{"compound": "GeSb2S4", "system": "2D sheet, uniaxial ΔL/L_0 = -2.4% along the in-plane direction orthogonal to a shortest lattice vector", "method": "r2SCAN+rVV10", "calculated smallest direct gap [eV]": 0.532}
{"compound": "HfSiO4", "space_group": "P-6m2", "method": "DFT-PBEsol", "calculated smallest direct gap [eV]": 4.874}
{"compound": "YScAl2O6", "space_group": "P-3m1", "system": "biaxial ε_∥ = -2.4%, (10-10) plane", "method": "mBJ", "calculated smallest direct gap [eV]": 5.788}
{"compound": "cubic PbZrO3", "space_group": "Pm-3m", "method": "PBE0", "calculated smallest direct gap [eV]": 4.149}
{"compound": "SrHgPBr", "space_group": "Pmm2", "method": "HSEsol", "calculated smallest direct gap [eV]": 1.601}
{"compound": "rock-salt NaBr", "space_group": "Fm-3m", "method": "HSE06@PBE", "calculated smallest direct gap [eV]": 5.168, "measured": "band gap 7.1 eV"}
{"compound": "HfZrS3Se", "space_group": "P3m1", "system": "+1% uniaxial strain along [0001]", "method": "HSE06@PBE", "calculated smallest direct gap [eV]": 2.284}
{"compound": "SrSnS3", "space_group": "R3m", "method": "DFT-PBE", "calculated smallest direct gap [eV]": 0.586}
{"compound": "GaAlN2", "space_group": "R3m", "method": "PBE0@PBE", "calculated smallest direct gap [eV]": 4.442}
{"compound": "CdZnS2", "space_group": "P3m1", "system": "+2% biaxial strain in the (0001) plane", "method": "HSE06@PBE", "calculated smallest direct gap [eV]": 2.431}
{"compound": "LaN3O6", "space_group": "R3m", "system": "biaxial ε_∥ = -1.2%, (0001) plane", "method": "B3LYP", "calculated smallest direct gap [eV]": 4.601}
{"compound": "GeSi3C4", "space_group": "Pmm2", "method": "LDA (VWN)", "calculated smallest direct gap [eV]": 1.445}